{"formula": "C15 LaRh2", "sg": "Fd-3m, no. 227", "measured": "volume = 18.63 Å³/atom (diffraction)", "xc": "r²SCAN", "volume per atom [A^3/atom]": 18.7}
{"formula": "B2SeS", "sg": "P3m1, no. 156", "xc": "r²SCAN", "volume per atom [A^3/atom]": 16.0}
{"formula": "BaSnH", "sg": "Cmcm, no. 63", "xc": "r²SCAN", "volume per atom [A^3/atom]": 27.4}
{"formula": "CaPdN", "sg": "P4/mmm, no. 123", "xc": "r2SCAN+rVV10", "volume per atom [A^3/atom]": 17.2}
{"formula": "AgZnF3", "sg": "R-3c", "measured": "AgZnF3 (Pm-3m): volume = 11.77 Å³/atom (diffraction)", "xc": "HSE", "volume per atom [A^3/atom]": 12.8}
{"formula": "NaTaN2", "sg": "R-3m, no. 166", "xc": "r²SCAN", "volume per atom [A^3/atom]": 12.0}
{"formula": "CaBiO2Br", "sg": "P21/m, no. 11", "xc": "r2SCAN+rVV10", "volume per atom [A^3/atom]": 20.7}
{"formula": "LiGaCl4", "sg": "I-4, no. 82", "xc": "r2SCAN+rVV10", "volume per atom [A^3/atom]": 24.9}
{"formula": "double perovskite La2FeCrO6", "sg": "R-3", "xc": "r2SCAN+U", "volume per atom [A^3/atom]": 12.0}
{"formula": "K2TlTe6", "sg": "Imm2", "xc": "r2SCAN+rVV10", "volume per atom [A^3/atom]": 37.3}
{"formula": "Ca5ZnTi6O18", "sg": "P3, no. 143", "xc": "r²SCAN", "volume per atom [A^3/atom]": 11.2}
{"formula": "TlInSe2", "sg": "P63/mmc, no. 194", "measured": "TlInSe2 (I4/mcm): volume = 27.77 Å³/atom (diffraction)", "xc": "r2SCAN+rVV10", "volume per atom [A^3/atom]": 26.7}
{"formula": "HgZnSiTe4", "sg": "I-4, no. 82", "xc": "r2SCAN+rVV10", "volume per atom [A^3/atom]": 30.7}
{"formula": "Li4IrH3", "sg": "P-6m2, no. 187", "xc": "r²SCAN", "volume per atom [A^3/atom]": 9.0}
{"formula": "Na2PdH5", "sg": "P4/mmm", "xc": "r²SCAN", "volume per atom [A^3/atom]": 11.7}
{"formula": "ZnAs2", "sg": "I4122, no. 98", "measured": "ZnAs2 (P21/c): volume = 23.29 Å³/atom (diffraction)", "xc": "r²SCAN", "volume per atom [A^3/atom]": 21.5}
{"formula": "LiGaS2", "sg": "I-42d, no. 122", "measured": "LiGaS2 (Pna21): volume = 19.90 Å³/atom (diffraction)", "xc": "r²SCAN", "volume per atom [A^3/atom]": 20.0}
{"formula": "Be4WN4", "sg": "P63/mmc, no. 194", "xc": "r²SCAN", "volume per atom [A^3/atom]": 7.9}
{"formula": "HgCd2Br6", "sg": "C222, no. 21", "xc": "r2SCAN+rVV10", "volume per atom [A^3/atom]": 32.8}
{"formula": "K3PtH6", "sg": "P-3m1, no. 164", "xc": "HSE", "volume per atom [A^3/atom]": 21.8}
{"formula": "K2Na(BF4)3", "sg": "P21, no. 4", "xc": "r2SCAN+rVV10", "volume per atom [A^3/atom]": 14.5}
{"formula": "double perovskite Cs2TlAgBr6", "xc": "optB86b-vdW", "volume per atom [A^3/atom]": 34.2}
{"formula": "Ti4O5", "sg": "I4/m, no. 87", "xc": "r²SCAN", "volume per atom [A^3/atom]": 10.0}
{"formula": "BaSrTiO4", "sg": "I4mm, no. 107", "xc": "HSE", "volume per atom [A^3/atom]": 14.4}
{"formula": "Hg2MoO4", "sg": "P2/c", "xc": "r2SCAN+D4", "volume per atom [A^3/atom]": 19.0}
{"formula": "NaAlSeS", "sg": "Ima2, no. 46", "xc": "r2SCAN+rVV10", "volume per atom [A^3/atom]": 21.1}
{"formula": "Pd2CuGa", "sg": "I4/mmm, no. 139", "xc": "r²SCAN", "volume per atom [A^3/atom]": 13.7}
{"formula": "Li7BeB", "sg": "P-6m2, no. 187", "xc": "r²SCAN", "volume per atom [A^3/atom]": 17.9}
{"formula": "CuGa2Si2As5", "sg": "C2, no. 5", "xc": "r²SCAN", "volume per atom [A^3/atom]": 21.4}
{"formula": "B2TeO6", "sg": "P21/c, no. 14", "xc": "r²SCAN", "volume per atom [A^3/atom]": 10.9}
{"formula": "PbSb2O6-type CaSb2O6", "sg": "P-31m", "measured": "volume = 13.27 Å³/atom (294 K, diffraction)", "xc": "r²SCAN", "volume per atom [A^3/atom]": 13.4}
{"formula": "RbAgTe", "sg": "Pmma, no. 51", "xc": "HSE06+D3", "volume per atom [A^3/atom]": 34.3}